Computed values

PBEsol predicts that a neutral rubidium-site vacancy in rubidium hexachlorotechnetate(IV) (Rb2TcCl6) in Fm-3m (36 atoms per supercell) has a D(E) averaged from about 0.4 eV below to about 0.4 eV above EF of 0.850 states/eV per atom.
HSE06 predicts that silicon on the gallium site in cadmium gallate (CdGa2O4) in P-42m (1 of 8 replaced) has a theoretical largest gap near EF of 2.936 eV and a theoretical occupied-unoccupied gap of 0.000 eV. Experimentally, undoped CdGa2O4 (Fd-3m) has a band gap of 3.5 eV (powder, diffuse reflectance).
r2SCAN predicts that mercury on the aluminum site in B2 PdAl (1 of 16 replaced) has a D(E) averaged from about 0.4 eV below to about 0.4 eV above EF of 0.313 states/eV per atom.
HSE06 predicts that wurtzite cadmium selenide in P6_3mc has a V/N of 29.0 Å³ per atom. Experimentally, it has a volume of 28.05 Å³/atom (diffraction).
PBEsol predicts that Hg2ZnSTe2 in P3m1 has a lowest optical phonon frequency at Γ (imaginary shown as negative) of 18.68 cm-1.
r2SCAN+D3(BJ) predicts that a nanosheet of As1 Si1 Te2 Ti2 in P-4m2 (layer count 3) has a mean nearest-neighbour (NN) spacing of 2.680 Å, a geometric thickness (center to center of the outermost atoms) of 25.96 Å and a mean interlayer d-spacing of 9.693 Å.
MACE-MPA-0+D3(BJ) (machine-learned potential) predicts that N4 O1 Sr8 in F-43m (remark: without LO-TO splitting) has a highest phonon wavenumber at q = 0 (without LO–TO splitting) of 397 cm-1.
r2SCAN gives indium on the gallium site (next to 2 As and 2 Se) in Ag1 As2 Ga3 Se2 in P-4m2 (1 of 12 replaced) a substitution energy E_sub of 0.13 eV.